DFT results

LiHg2FeTe4 [I-42m] | r²SCAN+rVV10 | calculated least direct gap 0.65 eV
potassium cobalt oxide (K₉Co₇O₁₆) [P2] | HSE06 hybrid DFT | calculated least direct gap 2.38 eV | density 3.25 g/cm³
mullite-type Bi₂Ga₄O₉ | r²SCANh | calculated least direct gap 4.23 eV | density 7.20 g/cm³ | energy above competing phases -23 meV/atom; vs experiment: band gap = 2.75 eV (powder)
rhodium molybdenum telluride (RhMo₂Te₄) [P1] | HSE06+D3 | calculated least direct gap 0.35 eV | density 8.27 g/cm³
pseudobrookite Fe₂TiO₅ | HSE06 hybrid DFT | calculated least direct gap 3.53 eV; vs experiment: Fe2TiO5 (alloy, Cmcm): smallest direct gap = 2.16 eV (diffuse reflectance)
orthorhombic perovskite SrZrO₃ [Pnma] | HSE06 hybrid DFT | calculated least direct gap 5.34 eV
magnesium iron oxide (Mg₈Fe₂O₁₁) [P-1] | HSE06 hybrid DFT | calculated least direct gap 3.53 eV
PtSnO4 [Pmc21] | HSE06 hybrid DFT | calculated least direct gap 3.23 eV
calcium zinc oxide (CaZn₂O₃) [R3m] | r2SCAN meta-GGA | calculated least direct gap 1.94 eV
W₃Se₆S₄ [C2] | HSE06 hybrid DFT | calculated least direct gap 2.14 eV
Rb2SbCl6 [P4/mmm] | HSEsol | calculated least direct gap 1.08 eV | calculated band gap with spin-orbit coupling 0.69 eV | density 3.16 g/cm³ | energy above competing phases 1 meV/atom
copper beryllium oxide (CuBeO₂) [Pna2₁] | r²SCAN+U | calculated least direct gap 0.92 eV